## Ga5P3Sb2 (R3m)
r2SCAN results
frequency of the lowest Γ-point optical mode (negative values denote imaginary frequencies): 39.16 cm⁻¹

## rhombohedral In4AlN2Sb3 (R3m)
LDA results
density of states within about 0.2 eV of the Fermi energy: 0.260 states/eV per atom

## rhombohedral HfSeH2 (R-3m)
vdW-DF3-opt1 results
formation enthalpy: -0.83 eV/atom

## orthorhombic ordered Si0.5Sn0.5 (Fmmm), biaxial ε_∥ = +1.6%, (010) plane
GFN1-xTB (tight binding) results
remark: doubtful: it relaxed to a cell whose proportions differ from the given one's by over 8%
strain energy: 3.283 meV atom⁻¹
mean in-plane stress σ_∥ (positive = tensile): 1.188 GPa

## tetragonal SrCu2O2 (I4_1/amd), uniaxially strained by +2% along [001]
HSE06 results
calculated minimum direct band gap: 3.138 eV
observed: unstrained SrCu2O2 (I41/amd): band gap = 3.3 eV

## rhombohedral MgInCu3Ag (R3m)
PET-OMAD-S (machine-learned potential) results
B_0: 98 GPa

## orthorhombic Mo2Pb3Sb (Fmm2)
HSE06 results
frequency of the lowest Γ-point optical mode (negative values denote imaginary frequencies): 72.12 cm⁻¹

## BePbSn2Te4 (P2/m)
PBEsol results
V/N: 28.6 Å3/atom